Computed values

At the PBEsol level, orthorhombic Sr2PtP (Amm2) shows a Poisson's ratio (Hill average) of 0.293, a longitudinal speed of sound in a polycrystal of 3.691 km/s, a transverse speed of sound in a polycrystal of 1.996 km/s and an elastic Debye temperature of 225.0 K.

At the PBEsol level, cubic KNaTa2O6 (Fm-3m) shows a Poisson's ratio (Hill average) of 0.250, a longitudinal speed of sound in a polycrystal of 7.327 km/s, a transverse speed of sound in a polycrystal of 4.231 km/s and an elastic Debye temperature of 602.3 K.

According to PBEsol, LaYAuGe (Amm2) has a Poisson's ratio (Hill average) of 0.312, a longitudinal speed of sound in a polycrystal of 3.787 km/s, a transverse speed of sound in a polycrystal of 1.978 km/s and an elastic Debye temperature of 225.3 K.

According to r2SCAN, cubic perovskite CaNbO3 (Pm-3m) has a Poisson's ratio (Hill average) of 0.339, a longitudinal speed of sound in a polycrystal of 7.809 km/s, a transverse speed of sound in a polycrystal of 3.858 km/s and an elastic Debye temperature of 551.7 K.

According to PBEsol, cubic calcium hexafluorosilicate (Fm-3m) has a Poisson's ratio (Hill average) of 0.318, a longitudinal speed of sound in a polycrystal of 6.564 km/s, a transverse speed of sound in a polycrystal of 3.388 km/s and an elastic Debye temperature of 455.3 K.

At the HSE12s level, cubic LiScCuAl (F-43m) shows a Poisson's ratio (Hill average) of 0.180, a longitudinal speed of sound in a polycrystal of 6.536 km/s, a transverse speed of sound in a polycrystal of 4.085 km/s and an elastic Debye temperature of 538.7 K.

At the PBEsol level, cubic ScTiNi4 (F-43m) shows a Poisson's ratio (Hill average) of 0.293, a longitudinal speed of sound in a polycrystal of 6.416 km/s, a transverse speed of sound in a polycrystal of 3.469 km/s and an elastic Debye temperature of 495.0 K.

At the PBEsol level, cubic MgZr3N (Pm-3m) shows a Poisson's ratio (Hill average) of 0.268, a longitudinal speed of sound in a polycrystal of 6.401 km/s, a transverse speed of sound in a polycrystal of 3.606 km/s and an elastic Debye temperature of 455.8 K.

According to r2SCAN, tetragonal MnCo5Pt2 (I4/mmm) has a Poisson's ratio (Hill average) of 0.289, a longitudinal speed of sound in a polycrystal of 5.139 km/s, a transverse speed of sound in a polycrystal of 2.798 km/s and an elastic Debye temperature of 399.3 K.

According to HSE06, MoIr7 (Fm-3m) has a Poisson's ratio (Hill average) of 0.223, a longitudinal speed of sound in a polycrystal of 5.912 km/s, a transverse speed of sound in a polycrystal of 3.528 km/s and an elastic Debye temperature of 481.5 K.

At the PBEsol level, trigonal SrZrAg2Zn2 (P-3m1) shows a Poisson's ratio (Hill average) of 0.337, a longitudinal speed of sound in a polycrystal of 3.706 km/s, a transverse speed of sound in a polycrystal of 1.836 km/s and an elastic Debye temperature of 221.2 K.

According to PBEsol, cubic Sr3InO (Pm-3m) has a Poisson's ratio (Hill average) of 0.317.

According to PBEsol, A15 Mo3Al (Pm-3n) has a Poisson's ratio (Hill average) of 0.270, a longitudinal speed of sound in a polycrystal of 6.875 km/s, a transverse speed of sound in a polycrystal of 3.857 km/s and an elastic Debye temperature of 519.2 K.

At the PBEsol level, cubic Ba2TiSnS6 (Fm-3m) shows a Poisson's ratio (Hill average) of 0.289, a longitudinal speed of sound in a polycrystal of 5.092 km/s, a transverse speed of sound in a polycrystal of 2.775 km/s and an elastic Debye temperature of 322.9 K.

At the PBEsol level, cubic Ca2Sn (Fm-3m) shows a Poisson's ratio (Hill average) of 0.232, a longitudinal speed of sound in a polycrystal of 4.419 km/s, a transverse speed of sound in a polycrystal of 2.610 km/s and an elastic Debye temperature of 263.7 K.

At the HSE06 level, Cr2Pt (Fd-3m) shows a Poisson's ratio (Hill average) of 0.355, a longitudinal speed of sound in a polycrystal of 5.474 km/s, a transverse speed of sound in a polycrystal of 2.597 km/s and an elastic Debye temperature of 376.1 K.

At the PBEsol+U level, cubic aluminum niobate (F-43m) shows a Poisson's ratio (Hill average) of 0.399, a longitudinal speed of sound in a polycrystal of 7.551 km/s, a transverse speed of sound in a polycrystal of 3.092 km/s and an elastic Debye temperature of 362.9 K.

According to HISS, cubic NaIr2 (Fd-3m) has a Poisson's ratio (Hill average) of 0.345.

According to LDA, La3CSb (Pm-3m) has a Poisson's ratio (Hill average) of 0.263, a longitudinal speed of sound in a polycrystal of 4.314 km/s, a transverse speed of sound in a polycrystal of 2.448 km/s and an elastic Debye temperature of 271.2 K.

At the r2SCAN level, cubic HfRuCoAl (F-43m) shows a Poisson's ratio (Hill average) of 0.256, a longitudinal speed of sound in a polycrystal of 5.851 km/s, a transverse speed of sound in a polycrystal of 3.352 km/s and an elastic Debye temperature of 457.6 K.

According to PBEsol, ZrPtNi4 (F-43m) has a Poisson's ratio (Hill average) of 0.296, a longitudinal speed of sound in a polycrystal of 5.658 km/s, a transverse speed of sound in a polycrystal of 3.046 km/s and an elastic Debye temperature of 436.2 K.

At the PBEsol level, Ni8Li3Cu (P-3m1) shows a Poisson's ratio (Hill average) of 0.300, a longitudinal speed of sound in a polycrystal of 5.598 km/s, a transverse speed of sound in a polycrystal of 2.990 km/s and an elastic Debye temperature of 451.9 K.

According to PBEsol, Sc2ZrGa (Pmm2) has a Poisson's ratio (Hill average) of 0.297, a longitudinal speed of sound in a polycrystal of 4.989 km/s, a transverse speed of sound in a polycrystal of 2.681 km/s and an elastic Debye temperature of 325.8 K.

At the PBEsol level, cubic Ni2In (Fd-3m) shows a Poisson's ratio (Hill average) of 0.397, a longitudinal speed of sound in a polycrystal of 4.618 km/s, a transverse speed of sound in a polycrystal of 1.910 km/s and an elastic Debye temperature of 270.6 K.

According to PBEsol, MgLu3C (Pm-3m) has a Poisson's ratio (Hill average) of 0.274, a longitudinal speed of sound in a polycrystal of 3.921 km/s, a transverse speed of sound in a polycrystal of 2.189 km/s and an elastic Debye temperature of 259.1 K.

At the PBEsol+D3(BJ) level, KNa2Sb (Fm-3m) shows a Poisson's ratio (Hill average) of 0.186, a longitudinal speed of sound in a polycrystal of 3.816 km/s, a transverse speed of sound in a polycrystal of 2.370 km/s and an elastic Debye temperature of 261.7 K.

At the PBEsol level, orthorhombic Mn2RuSi (Pmmm) (remark: doubtful) shows a Poisson's ratio (Hill average) of 0.263, a longitudinal speed of sound in a polycrystal of 7.058 km/s, a transverse speed of sound in a polycrystal of 4.003 km/s and an elastic Debye temperature of 582.2 K.

At the r2SCAN level, Ba3BiO (Pm-3m) shows a Poisson's ratio (Hill average) of 0.261, a longitudinal speed of sound in a polycrystal of 3.308 km/s, a transverse speed of sound in a polycrystal of 1.881 km/s and an elastic Debye temperature of 195.6 K.

At the PBEsol level, Ti3AlC (Pm-3m) shows a Poisson's ratio (Hill average) of 0.227, a longitudinal speed of sound in a polycrystal of 8.506 km/s, a transverse speed of sound in a polycrystal of 5.054 km/s and an elastic Debye temperature of 688.3 K. As measured, Ti3AlC (Pm-3m) has a Poisson's ratio of 0.25 (powder).

At the HSE06 level, ScTiAl4 (F-43m) shows a Poisson's ratio (Hill average) of 0.169, a longitudinal speed of sound in a polycrystal of 8.311 km/s, a transverse speed of sound in a polycrystal of 5.243 km/s and an elastic Debye temperature of 669.7 K.

At the r2SCAN level, half-Heusler TiPdSn (F-43m) shows a Poisson's ratio (Hill average) of 0.322, a longitudinal speed of sound in a polycrystal of 5.127 km/s, a transverse speed of sound in a polycrystal of 2.629 km/s and an elastic Debye temperature of 325.0 K.

At the PBEsol level, CsRbTe (F-43m) shows a Poisson's ratio (Hill average) of 0.326, a longitudinal speed of sound in a polycrystal of 2.257 km/s, a transverse speed of sound in a polycrystal of 1.147 km/s and an elastic Debye temperature of 101.6 K.